DFT results

| formula | symmetry | method | mean atomic volume [Å³/atom] | lab value |
|---|---|---|---|---|
| hexagonal Co6BGe2 | P-62m | DFT (PBEsol) | 10.4 | - |
| Ti3NiS6 | R-3 | DFT (r2SCAN) | 16.9 | volume 16.95 Å³/atom (diffraction) |
| RbSnTe2 | I4/mcm | DFT (r2SCAN) | 37.7 | - |
| rhombohedral YCuO3 | R-3c | DFT (PBEsol) | 10.5 | - |